GaAlP2 (P3m1) by r2SCAN => density 3.224 g/cm³, mean distance to the nearest neighbour 2.364 Å, lattice constant a 3.855 Å, lattice constant c 6.348 Å, mean distance from the P site to its 4 nearest neighbours 2.367 Å
RuBiO3 (R3c) by PBEsol => lowest optical phonon at the zone centre (negative if imaginary) 85.18 cm⁻¹
fluorite CaF2, (111) biaxial strain, ε = -0.5% by r2SCAN (remark: without LO-TO splitting) => highest zone-center phonon 330 cm-1 [measured: unstrained CaF2 (fluorite, Fm-3m): highest zone-centre phonon 320 cm⁻¹ (Raman spectroscopy)]
Hg5S2Se2Te (R3m) by Stillinger-Weber (force field) => lowest optical phonon at the zone centre (negative if imaginary) 25.52 cm⁻¹
BaHF (F-43m) by PBEsol => volume 19.9 Å³/atom
1T-SnSe2 (P-3m1) by GW (G0W0 from PBE) => theoretical band gap 0.87 eV [measured: band gap 1.2 eV (300 K, optical absorption)]
Zn2SSe (P3m1), (11-20) biaxial strain, ε = +3% by HSE06@PBE => theoretical band gap 2.06 eV
VScLa2 (Pmm2) by PBE+rVV10L => density of states within about 0.2 eV of the Fermi level 1.197 states/eV per atom, mean Fermi velocity 2.293 10⁵ m/s, spin polarisation near the Fermi level -14.82 %, largest spin moment on one atom 1.995 μB
AlIn3P4 (P-43m), (001) biaxial strain, ε = -2.4% by PBE0@PBE => theoretical smallest direct gap 2.616 eV [measured: AlIn3P4 (alloy, P63mc): band gap 2.05 eV (nanostructure, 300 K, cathodoluminescence)]
NbSnS4 (P3m1) by LDA => density of states within about 0.2 eV of the Fermi level 0.390 states/eV per atom
Hg2MgTe3 (P3m1) by MACE-MPA-0 (machine-learned potential) => formation energy -0.42 eV/atom
Ga3InN4 (Cm), (100) biaxial strain, ε = -1% by PBE => longest distance from Ga to its first shell of neighbours 2.033 Å, strain normal to the (100) plane 0.521 %
InLiSe2 (R-3m) by revTPSS => theoretical band gap 0.98 eV [measured: InLiSe2 (Pna21): band gap 2.86 eV]
PbGe2C (P3m1), under biaxial strain of -3% in the (0001) plane, other dimensions fixed by LDA => density of states within about 0.2 eV of the Fermi level 0.434 states/eV per atom, mean Fermi velocity 5.875 10⁵ m/s
cassiterite (SnO2), 4 GPa by MACE-MPA-0+D3(BJ) (machine-learned potential) => lowest optical phonon at the zone centre (negative if imaginary) 78.42 cm⁻¹
AlIn4Sb5 (Imm2), 1.5 GPa by PBEsol => lattice constant a 4.527 Å, lattice constant b 22.56 Å, lattice constant c 6.357 Å, density 5.603 g/cm³, mean distance to the nearest neighbour 2.732 Å, shortest distance from In to its first shell of neighbours 2.783 Å
CuO (P42/mmc) by PBE+D3(BJ) => density of states within about 0.2 eV of the Fermi level 0.553 states/eV per atom, mean Fermi velocity 2.996 10⁵ m/s
MoWSTe3 (P3m1), +3.6% shear, axes [11-20] and [0001] by rVV10 => lowest optical phonon at the zone centre (negative if imaginary) 19.64 cm⁻¹
NiPdFe2 (P4/mmm) by EAM (force field) => shear modulus (Hill average) 46.81 GPa, Young's modulus (Hill average) 127.0 GPa, elastic constant C11 173.5 GPa, elastic constant C12 133.7 GPa, elastic constant C13 133.0 GPa, elastic constant C33 180.6 GPa
InGaO3 (R32), -2.4% biaxial strain in the (0001) plane by PBE => theoretical band gap 1.58 eV [measured: unstrained InGaO3 (β-Ga2O3 type, C2/m): band gap 3.3 eV (approximate)]
SnGeO4 (Cmmm), under uniaxial strain of -1.5% in the [010] direction by rigid-ion Morse (force field) => energy relative to the unstrained cell 3.625 meV/atom, uniaxial stress, positive in tension -7.413 GPa
In2AsSb (P-4m2) by PBE+D3 => volume 32.4 Å³/atom
AlGaInN3 (Cc) by PBE+D3(BJ) (remark: doubtful: it includes the strain energy of another functional's geometry) => formation energy -0.62 eV/atom
V2Rb2O5F2 (C2/c) by r2SCAN => largest spin moment on one atom 0.000 μB
SnSi3 (P3m1), under uniaxial strain of +1.2% in the [1-100] direction by r2SCAN => volume 23.6 Å³/atom
TaMo3N4 (P2/m), +0.75% uniaxial strain along [001] by LDA => density of states within about 0.2 eV of the Fermi level 0.490 states/eV per atom
As2Sb2SeTe5 (Pm) by PBE => electron effective mass 0.25 m_e
Al2Ga2N3P (Pm) by rSCAN (remark: doubtful: it includes the strain energy of another functional's geometry) => formation energy -0.83 eV/atom
CaKCO3F (P-6m2) by HSE06@PBE => theoretical band gap 6.23 eV
Pt2SSe3 (P3m1) by TPSS (remark: doubtful: it includes the strain energy of another functional's geometry) => formation energy -0.29 eV/atom
NbPCl (P-6m2), 3 GPa by r2SCAN => density of states within about 0.4 eV of the Fermi level 0.574 states/eV per atom
BiSbSeTe2 (P2_1/m), under uniaxial strain of -2.4% in the [100] direction by PBE+D3(BJ) => longest distance from Te to its first shell of neighbours 3.064 Å, mean transverse strain 0.802 %